First-principles data

Within r²SCAN, MgFeIr (space group Imma) is found to have a bulk modulus of 149 GPa.
Within r2SCAN+rVV10, barium hydrogen sulfide (space group P3̄m1, trigonal) is found to have a volume of 25 Å³/atom.
beta-zinc tetraborate was studied in a learned potential, Reuss's bound at 300 K, on a structure that the potential relaxed and DFT didn't, where its Reuss bulk modulus at 300 K by a learned potential equals 234.1 GPa.
A (001) slab of NaYMgWO₆ (space group P2₁, monoclinic) was studied in r²SCAN, where its ionization energy equals 5.4 eV.
FeTiTe (space group F-43m) was studied in HSE, where its calculated least direct gap equals 2.63 eV.
C15 CaNi₂ was studied in r²SCAN, where its energy given off on taking up solid S equals 4.76 eV per S atom and its mass that the first step takes up as S equals 4.7 %.
In₂SnBi₂ (space group C2/m, monoclinic) was studied in r2SCAN+rVV10, where its bulk modulus equals 46 GPa.
Within r²SCAN, Cs₃OCl (space group P6₃/mmc, hexagonal) is found to have a volume of 36 Å³/atom. As measured, Cs3OCl (Pnma) has a volume of 34.30 Å³/atom (diffraction).
(C4H4N2)(C2I2) (space group P-1) was studied in r2SCAN+rVV10, where its volume equals 15 Å³/atom. When it is measured, the volume is 15.73 Å³/atom (293 K, diffraction).
Within r2SCAN+rVV10, BaCdS₂ (space group Pnma, orthorhombic) is found to have a calculated least direct gap of 2.12 eV.
The (131) surface of Mn2Rh (space group Cmcm) was studied in r²SCAN, where its work function equals 4.6 eV.
BaMgO₂ (space group P3₁21, trigonal) was studied in r²SCAN, where its bulk modulus equals 86 GPa.
YZnSn₂ (space group P4/nmm, tetragonal) was studied in r²SCAN, where its volume equals 23 Å³/atom.
The (103) surface of SrPd2Ge2 (space group I4/mmm) was studied in r²SCAN, where its work function equals 3.6 eV.
Within r²SCAN, MnP-type PdSn is found to have a volume of 19 Å³/atom. When PdSn (Pnma) is measured, the volume is 18.74 Å³/atom (diffraction).
CaY₆Si₂S₁₄ (space group P3, trigonal) was studied in HSE, where its calculated band gap equals 3.0 eV.
LuMn₂Si₂ (space group I4/mmm, tetragonal) was studied in r²SCAN, where its shear modulus equals 88 GPa and its Young's modulus equals 216 GPa.
Within r²SCAN, OsAsTe (space group P21/c) is found to have a formation energy of -0.1 eV/atom.
half-Heusler LiCaP (space group F4̄3m, cubic) was studied in AFQMC on cohesion (with the RPA's size correction), where its cohesive energy by AFQMC equals 3.39 eV per atom and its share of the cohesive energy that comes from correlation equals 36.9 %.
vuagnatite (CaAlSiO₄(OH)) was studied in r²SCAN, where its net magnetic moment equals 0.0 μB/atom.
indium bismuthide (space group Fm3̄m, cubic) (no spin) was studied in r2SCAN+rVV10, where its density equals 8.94 g/cm³, its cohesive energy equals 2.58 eV/atom and its states at Fermi level equals 0.612 per eV per atom.
A (211) slab of CsCl-type MnRh was studied in r²SCAN, where its surface energy equals 2.2 J/m2.
Cu7Mn11O24 (space group P1) was studied in r2SCAN+U, where its net magnetic moment equals 0.9 μB/atom.
Within r²SCAN, PdAg₄Au₄ (space group I4/mmm, tetragonal) is found to have a volume of 17 Å³/atom.